Calculated properties

crystal; symmetry; system; experiment; theory; result
AgHg2GaS4 (silver mercury gallium sulfide); I-42m; -; -; r2SCAN meta-GGA; calculated band-gap energy 0.52 eV
wurtzite MgTe; P63mc; -; -; DD-RSH-CAM with spin-orbit coupling; calculated DD-RSH-CAM minimum direct gap minus fundamental gap 0.00 eV
ZrNiAl-type ScRuSi; -; -; -; r2SCAN meta-GGA; "modulus of elasticity in shear 108 GPa; modulus of elasticity 268 GPa"
hexagonal WC; P-6m2; -; volume = 10.38 Å³/atom (diffraction); r2SCAN meta-GGA; volume per atom 10.4 A^3/atom
Co2ZnSi; P4/mmm; -; -; r2SCAN meta-GGA; net magnetization 0.00 μB/atom
BiSc6O12 (bismuth scandium oxide); R-3; -; -; r2SCAN meta-GGA; "elongation of the equilibrium morphology 1; flatness of the Wulff construction 1.06; mean specific surface energy of the Wulff polyhedron 0.896 J/m²; nanoparticle formation energy (size 5 nm) -3.057 eV per atom"
orthorhombic Rb2MoO4; Pnma; start: r²SCAN; -; G0W0@r2SCAN; "lowest direct QP gap from one-shot GW starting from r2SCAN 7.46 eV; r2SCAN-based G0W0 direct–fundamental gap difference 0.00 eV"
intermetallic ZrPd2; I4/mmm; -; -; r2SCAN meta-GGA; bulk modulus K 162 GPa